Calculated properties

- cubic Sc₂CaO₄ in Fd-3m, no. 227: r²SCAN+U volume 13.3 A^3/atom [measured: Sc2CaO4 (Pnma): volume = 12.20 Å³/atom (diffraction)]
- orthorhombic GaAu₂La in Cmcm, no. 63: DFT-PBE volume 21.8 A^3/atom
- trigonal Gd₃NaN₂F₄ in P-3m1, no. 164: DFT-PBE volume 14.6 A^3/atom
- orthorhombic ordered Na₀.₇₅Li₀.₂₅ in Cmmm, no. 65: DFT (r2SCAN) volume 33.6 A^3/atom
- tetragonal CrRh₂Sb in I4/mmm, no. 139: DFT-PBE volume 15.4 A^3/atom
- monoclinic Cr₂PtO₈ in C2/m, no. 12: r²SCAN+rVV10 volume 12.5 A^3/atom
- PbGeS3 in P21/c: DFT (r2SCAN) volume 26.0 A^3/atom
- orthorhombic TaCsB₂O₆ in Pmn2₁, no. 31: DFT-PBE volume 15.1 A^3/atom [measured: volume = 14.41 Å³/atom (diffraction)]